| Crystal | Space group | System | experimental value | Theory | Remark | Result |
|---|---|---|---|---|---|---|
| CoAl7 | Pmmm, No. 47 | - | - | LDA | - | density of states within about 0.2 eV of the Fermi level 0.363 states/eV per atom |
| YNbC2 | R-3m, No. 166 | - | - | r2SCAN | doubtful: it includes the strain energy of another functional's geometry | formation energy -0.62 eV per atom |
| paraelectric LiNbO3 | - | - | LiNbO3 (hexagonal, R3c): formation enthalpy -1365.2 kJ/mol, or -2.8299 eV/atom (298 K) | PBE | - | formation energy -2.56 eV per atom |
| ζ-Mn2N | Pbcn, No. 60 | +2.4% uniaxial strain along [001] | - | PBE | - | magnetic moment 1.39 μB per atom |
| In6WO12 | R-3, No. 148 | - | - | HSEsol | - | computed band gap 3.60 eV |
| CdAs2 | I4_122, No. 98 | -1% biaxial strain in the (001) plane | - | PBEsol | - | energy relative to the unstrained cell 1.075 meV/atom; mean in-plane stress, positive in tension -0.596 GPa |
| W2MoSnS8 | P-6m2, No. 187 | - | - | PET-OMat-S (machine-learned potential) | doubtful: it includes the strain energy of another functional's geometry | formation energy -0.55 eV per atom |
| Ca2SnO4 | Pbam, No. 55 | +2.4% shear strain between [100] and [010] | - | CHGNet 0.3.0+D3(BJ) (machine-learned potential) | - | energy relative to the unstrained cell 1.406 meV/atom; shear stress 1.427 GPa |
| Sr2ZrSnO6 | I4/m, No. 87 | +1.5% biaxial strain in the (001) plane | - | PBEsol | - | electron effective mass 0.51 electron masses |
| Ba2CaTi3O9 | P-3m1, No. 164 | on the lattice of Ba2SrTi3O9 | - | HSE06 | - | computed smallest direct gap 3.428 eV |
| FeCoSi2 | P2_1, No. 4 | - | - | LDA | doubtful: it includes the strain energy of another functional's geometry | formation energy -0.73 eV per atom |
| zircon-type GdVO4 | - | - | a = 7.18, c = 6.33 Å (powder XRD), density 5.47 g/cm³ (single crystal) | PBE | - | lattice constant a 7.280 Å; lattice constant c 6.378 Å; density 5.349 g/cm³; mean distance to the nearest neighbour 1.831 Å; shortest distance from V to its first shell of neighbours 1.724 Å; longest distance from V to its first shell of neighbours 1.724 Å |
| Al2CO | P-6m2, No. 187 | at 9 GPa | - | GW (G0W0@PBE) | - | computed band gap 3.58 eV |
| TiBrCl | P4/nmm | - | - | SCAN | doubtful | electron effective mass 1.25 electron masses |
| B2 CoAl | - | +3% uniaxial strain along [111] | - | EAM (force field) | - | energy relative to the unstrained cell 8.515 meV/atom; uniaxial stress, positive in tension 7.959 GPa |
| AlB2N3 | P3m1 | - | - | PBEsol | - | formation energy -1.03 eV per atom |
| MnCuB8 | C2/m, No. 12 | - | - | PBEsol | - | volume 7.7 Å³ per atom |
| AgBF4 | Cmcm, No. 63 | - | AgBF4 (Pnma): volume 12.09 Å³/atom (diffraction) | PBE | - | volume 14.6 Å³ per atom |
| GaTe | - | 2D sheet, +2% uniaxial strain in its plane, at right angles to a shortest lattice vector | - | HSE06@PBE | - | ionization energy 5.37 eV |
| KNaH2 | P4/mmm | +1.5% shear strain between [110] and [001] | - | HSE06@PBE | - | computed band gap 3.46 eV |
| ordered Sn0.5Ge0.5 | I-4m2, No. 119 | -0.5% biaxial strain in the (110) plane | - | LDA (VWN) | - | density of states within about 0.2 eV of the Fermi level 0.459 states/eV per atom; mean Fermi velocity 12.15 10⁵ m/s |
| wurtzite CuCl | P63mc | - | a = 3.91, c = 6.42 Å (wurtzite, high-temperature phase); CuCl (phase not stated): density 4.14 g/cm³ (cubic crystals) | r2SCAN | - | lattice constant a 3.760 Å; lattice constant c 6.277 Å; density 4.278 g/cm³; mean distance to the nearest neighbour 2.296 Å |
| Al4Te2SeS | P3m1, No. 156 | - | - | PBE+D3(BJ) | - | lattice constant a 3.860 Å; lattice constant c 16.46 Å; density 3.707 g/cm³; mean distance to the nearest neighbour 2.517 Å; shortest distance from Se to its first shell of neighbours 2.490 Å; longest distance from Se to its first shell of neighbours 2.490 Å |
| B1 TaC | - | -1.5% uniaxial strain along [001] | - | revPBE | - | computed band gap 0.00 eV |